Calculated properties

TaNbWMo in F-43m (+2.25% uniaxial strain along [001], other dimensions held) was studied in HSE, where its computed band gap equals 0.0 eV.

Within HSE, LuTiZr6 in P-6m2 is found to have a computed band gap of 0.0 eV.

Within r²SCAN, cubic PbTiO<sub>3</sub> in Pm-3m is found to have a computed band gap of 2.0 eV.

the cesium cadmium scandium chloride Cs<sub>4</sub>CdSc<sub>2</sub>Cl<sub>12</sub> in R-3m was studied in HSE, where its computed band gap equals 5.0 eV.

Within rVV10, C<sub>10</sub>H<sub>6</sub>Cl<sub>2</sub>AgI<sub>4</sub>N<sub>2</sub> in P-1 (remark: doubtful: the cells may be in different spin or electronic states, so their differences needn't come from the stated change) is found to have a computed band gap of 0.0 eV.

Within HSE, MgCd<sub>3</sub>ZnS<sub>3</sub>Se<sub>2</sub> in Cm (37% unlike-species pairs, Cm ordering) is found to have a computed band gap of 2.2 eV.

Co4Cu3Al in Cm was studied in LDA (VWN), where its computed band gap equals 0.0 eV.

When unstrained NbSi2 (P6222) is measured, the band gap is 0 eV (a metal, no gap). C11b NbSi2 in I4/mmm (+2.25% shear strain between [100] and [001]) was studied in HSE, where its computed band gap equals 0.0 eV.

Pd4CuIn in F-43m was studied in HSE, where its computed band gap equals 0.0 eV.

C6H14N4O4Te2 in P-1 (at 1 GPa) was studied in LDA, where its computed band gap equals 1.4 eV.

the niobium tin sulfide Nb<sub>2</sub>Sn<sub>3</sub>S<sub>10</sub> in C2/m was studied in HSE06+D3(BJ), where its computed band gap equals 0.5 eV.

ordered Ge<sub>1.5</sub>Si<sub>1.5</sub>C<sub>2</sub> in Imm2 (shear strain of +2.25% between the [010] and [100] directions) was studied in HSE, where its computed band gap equals 0.0 eV.

Measurements on UAl3 (Pm-3m) find a band gap of 0 eV (a metal, no gap). UAl3 in Pm-3m was studied in GGA-PBEsol (remark: not the ground state), where its computed band gap equals 0.0 eV.

RuIr8 in I4/mmm was studied in vdW-DF3-opt2, where its computed band gap equals 0.0 eV.

Within LDA+U, Sr2CoTaO6 in Fm-3m is found to have a computed band gap of 2.3 eV.

Within GGA-PBEsol, UCoAl<sub>4</sub> intermetallic in P-62m (under uniaxial strain of +3% in the [0001] direction) is found to have a computed band gap of 0.0 eV.